Q: What does r²SCAN give for Li7NbO4F4 in Fmm2?
A: The calculated direct band gap is 2.49 eV.

Q: What does HSE give for BeK2Te2 in Ibam, orthorhombic?
A: The calculated direct band gap is 3.42 eV.

Q: What does HSE give for AgLaSiS4 in I-4, tetragonal?
A: The calculated direct band gap is 1.54 eV.
In the lab, AgLaSiS4 (P21/c) shows a band gap of 3.33 eV.

Q: What does HSE give for CsBrF2 in P4/mmm, tetragonal?
A: The calculated direct band gap is 4.33 eV, the ρ is 3.77 g/cm3 and the formation energy with respect to competing phases is 40 meV per atom.